{"compound": "tetragonal AgClCs2F5In", "space_group": "I4mm, tetragonal", "method": "PBEsol", "volume [Å³ per atom]": 20.3}
{"compound": "tetragonal CuO2Sn", "space_group": "P4mm, tetragonal", "system": "nanosheet, thickness 1 layer", "method": "PBE+D3(BJ)", "cleavage energy [J/m²]": 0.36}
{"compound": "rhombohedral Al3InO6", "space_group": "R3, rhombohedral", "system": "Pb_Al (site 3 of 3), 1 out of 12", "method": "PBEsol", "net spin moment of the cell [μB]": 0.926, "largest spin moment on one atom [μB]": 0.239}
{"compound": "C49 Si2Zr", "method": "PBEsol", "volume [Å³ per atom]": 16.3, "expt.": "volume 16.71 Å³/atom (diffraction)"}
{"compound": "trigonal Co2NiSi3V3", "space_group": "P3m1, trigonal", "system": "Zn_Ni, 1 out of 4", "method": "MACE-MPA-0 (machine-learned potential)", "substitution energy [eV]": 1.57}
{"compound": "orthorhombic AsInPt2", "space_group": "Pmn2_1, orthorhombic", "system": "(100) surface plane, film thickness 5.5 Å", "method": "PBE", "remark": "doubtful: it includes the strain energy of another functional's geometry", "surface energy [J/m²]": 1.06}
{"compound": "L12 Fe3Pd", "method": "revPBE", "density of states within about 0.2 eV of the Fermi level [states/eV per atom]": 1.132, "mean Fermi velocity [10⁵ m/s]": 2.788, "spin polarisation near the Fermi level [%]": -75.10, "largest spin moment on one atom [μB]": 2.806}
{"compound": "defect chalcopyrite Ga2S4Zn", "system": "Si_Ga (site 1 of 2), 1 out of 10", "method": "MS2", "remark": "doubtful: it includes the strain energy of another functional's geometry", "substitution energy [eV]": 2.52}
{"compound": "cubic CuNiSi", "space_group": "F-43m, cubic", "method": "revPBE", "bulk modulus [GPa]": 129}
{"compound": "monoclinic Co3Ni2Si10", "space_group": "C2/m, monoclinic", "system": "Al_Si (site 5 of 5), 1 out of 30", "method": "PBEsol", "density of states within about 0.4 eV of the Fermi level [states/eV per atom]": 0.227}
{"compound": "rhombohedral Al2As3Ga2Sb", "space_group": "R3m, rhombohedral", "method": "LDA", "remark": "doubtful: the gap is so narrow that the bands may be inverted", "hole mass (harmonic mean over directions) [m_e]": 0.169}
{"compound": "Zr4TiCN4", "space_group": "Immm", "method": "r2SCAN", "density of states within about 0.4 eV of the Fermi level [states/eV per atom]": 0.328}
{"compound": "orthorhombic Si6V2Zr", "space_group": "C222, orthorhombic", "method": "MACE-MPA-0 (machine-learned potential)", "shear modulus (Hill average) [GPa]": 118.0, "Young's modulus (Hill average) [GPa]": 287.4, "highest zone-centre vibration of the computed cell [cm⁻¹]": 400.1, "Poisson's ratio (Hill average)": 0.218, "longitudinal speed of sound in a polycrystal [km/s]": 8.253, "transverse speed of sound in a polycrystal [km/s]": 4.957}
{"compound": "orthorhombic GeO4Si", "space_group": "Cmmm, orthorhombic", "system": "(100) surface plane, film thickness 15.3 Å", "method": "rSCAN", "electron affinity [eV]": 5.32}
{"compound": "hexagonal MoS2Se2Ta", "space_group": "P-6m2, hexagonal", "system": "W_Mo, 1 out of 4", "method": "SevenNet-l3i5 (machine-learned potential)", "remark": "doubtful: it includes the strain energy of another functional's geometry", "substitution energy [eV]": 0.11}
{"compound": "tetragonal Br5ClK2W", "space_group": "I4mm, tetragonal", "method": "PBE", "volume [Å³ per atom]": 31.8}
{"compound": "trigonal CN2Ti3", "space_group": "P-3m1, trigonal", "method": "PBE", "density of states within about 0.4 eV of the Fermi level [states/eV per atom]": 0.378}
{"compound": "orthorhombic Si2TiV", "space_group": "Cmmm, orthorhombic", "system": "(010) surface plane, film thickness 4.2 Å", "method": "PET-OMat-S (machine-learned potential)", "surface energy [J/m²]": 1.05}
{"compound": "monoclinic Ga2O3", "system": "(100) surface plane, film thickness 5.9 Å", "method": "LDA", "electron affinity [eV]": 4.97, "expt.": "electron affinity 4 eV (single crystal, (100) face, photoemission spectroscopy)"}
{"compound": "orthorhombic MoO6W", "space_group": "Pmc2_1, orthorhombic", "system": "nanosheet, 2 layers thick", "method": "LDA", "remark": "doubtful: it includes the strain energy of another functional's geometry", "cleavage energy [J/m²]": 0.31}
{"compound": "orthorhombic GePt2Si", "space_group": "Pmc2_1, orthorhombic", "system": "V_Ge[0], 32-atom simulation cell", "method": "LDA", "density of states within about 0.4 eV of the Fermi level [states/eV per atom]": 0.246}
{"compound": "monoclinic C4HfNb2Ti", "space_group": "C2/m, monoclinic", "system": "(010) surface plane, film thickness 4.7 Å", "method": "optB88-vdW", "work function [eV]": 4.07}
{"compound": "orthorhombic GeO4Sn", "space_group": "Pmn2_1, orthorhombic", "system": "(100) surface plane, film thickness 4.6 Å", "method": "PBE", "electron affinity [eV]": 6.47}
{"compound": "orthorhombic Mo3NbSe8", "space_group": "Pmm2, orthorhombic", "method": "rVV10", "theoretical band gap [eV]": 0.00}